DFT results

MgHg2WN4 in I-42m by PET-MAD-S 1.6 (machine-learned potential) → C44 34.54 GPa, Voigt-Reuss-Hill Poisson ratio ν_VRH 0.351, longitudinal acoustic velocity (polycrystalline average) 4.110 km/s, aggregate shear-wave velocity V_S 1.966 km/s, Debye temperature from elastic constants 266.9 K
Zr2NbMo3 in R-3m by PET-MAD-S 1.6 (machine-learned potential) → C44 54.00 GPa, Voigt-Reuss-Hill Poisson ratio ν_VRH 0.311, longitudinal acoustic velocity (polycrystalline average) 5.078 km/s, aggregate shear-wave velocity V_S 2.660 km/s, Debye temperature from elastic constants 332.6 K
Hf5SnN8 in F-43m by HSE06 → C44 132.8 GPa, Voigt-Reuss-Hill Poisson ratio ν_VRH 0.286, longitudinal acoustic velocity (polycrystalline average) 6.071 km/s, aggregate shear-wave velocity V_S 3.322 km/s, Debye temperature from elastic constants 466.6 K
InGaN2 in P3m1 by PET-OMAD-S (machine-learned potential) → C44 55.71 GPa, Voigt-Reuss-Hill Poisson ratio ν_VRH 0.304, estimated Vickers hardness (empirical correlation) 10.16 GPa, longitudinal acoustic velocity (polycrystalline average) 6.033 km/s, aggregate shear-wave velocity V_S 3.200 km/s, Debye temperature from elastic constants 447.9 K
BaCoC2O6 in R-3m by MACE-MPA-0 (machine-learned potential) → C44 11.59 GPa, Voigt-Reuss-Hill Poisson ratio ν_VRH 0.350, longitudinal acoustic velocity (polycrystalline average) 4.962 km/s, aggregate shear-wave velocity V_S 2.385 km/s, Debye temperature from elastic constants 341.0 K
fcc Ti by LDA → C44 55.35 GPa, Voigt-Reuss-Hill Poisson ratio ν_VRH 0.369, longitudinal acoustic velocity (polycrystalline average) 5.863 km/s, aggregate shear-wave velocity V_S 2.673 km/s, Debye temperature from elastic constants 355.9 K; vs expt.: Ti (P63/mmc): Poisson's ratio 0.34 (>99% purity), longitudinal speed of sound 6.07 km/s (polycrystal, 295 K), transverse speed of sound 3.1 km/s (isotropic); Ti (hcp, P63/mmc): Debye temperature 420 K (determined near 4 K)
Na2TiN2 in P-3m1, in the unit cell of Cu2TiN2 by r²SCAN (remark: doubtful: the result may have an error that comes from the set-up or the analysis) → C44 57.71 GPa
YPdSb2 in P4/nmm by SevenNet-l3i5 (machine-learned potential) → C44 22.83 GPa, Γ-point frequency of the computational cell's topmost phonon branch 164.3 cm-1, Voigt-Reuss-Hill Poisson ratio ν_VRH 0.360, longitudinal acoustic velocity (polycrystalline average) 3.641 km/s, aggregate shear-wave velocity V_S 1.703 km/s, Debye temperature from elastic constants 198.4 K
Ca4P2ClI in R-3m by PET-OMat-S+D3(BJ) (machine-learned potential) → C44 23.83 GPa, Voigt-Reuss-Hill Poisson ratio ν_VRH 0.230, longitudinal acoustic velocity (polycrystalline average) 4.921 km/s, aggregate shear-wave velocity V_S 2.913 km/s, Debye temperature from elastic constants 322.3 K
AlW7 in P4/mmm by EAM (force field) → C44 128.8 GPa, Voigt-Reuss-Hill Poisson ratio ν_VRH 0.282, longitudinal acoustic velocity (polycrystalline average) 4.948 km/s, aggregate shear-wave velocity V_S 2.725 km/s, Debye temperature from elastic constants 357.4 K
NbFe4Co in F-43m by PBEsol → C44 132.7 GPa, largest atomic spin magnetic moment 1.609 μB, Voigt-Reuss-Hill Poisson ratio ν_VRH 0.285, longitudinal acoustic velocity (polycrystalline average) 6.467 km/s, aggregate shear-wave velocity V_S 3.544 km/s, Debye temperature from elastic constants 517.5 K
ZrCd2Sb in I-4m2 by PET-OMAD-S (machine-learned potential) → C44 41.74 GPa, Voigt-Reuss-Hill Poisson ratio ν_VRH 0.301, longitudinal acoustic velocity (polycrystalline average) 4.036 km/s, aggregate shear-wave velocity V_S 2.153 km/s, Debye temperature from elastic constants 258.4 K
Pb3CdS2Se2 in R-3m by MACE-MPA-0 (machine-learned potential) → C44 24.24 GPa, Voigt-Reuss-Hill Poisson ratio ν_VRH 0.369, longitudinal acoustic velocity (polycrystalline average) 3.077 km/s, aggregate shear-wave velocity V_S 1.403 km/s, Debye temperature from elastic constants 157.3 K
Zr4MoN4 in I4/m by PET-OMAD-S (machine-learned potential) → C44 103.4 GPa, Voigt-Reuss-Hill Poisson ratio ν_VRH 0.272, longitudinal acoustic velocity (polycrystalline average) 6.980 km/s, aggregate shear-wave velocity V_S 3.904 km/s, Debye temperature from elastic constants 558.4 K
PbZrN2 in R-3m, in the unit cell of CaZrN2 by PBEsol → C44 138.2 GPa, Voigt-Reuss-Hill Poisson ratio ν_VRH 0.294, longitudinal acoustic velocity (polycrystalline average) 6.344 km/s, aggregate shear-wave velocity V_S 3.427 km/s, Debye temperature from elastic constants 484.4 K
VTe2 in P-3m1 by rVV10 (remark: doubtful: the cell is unstable against strain in DFT) → C44 16.70 GPa, Voigt-Reuss-Hill Poisson ratio ν_VRH 0.381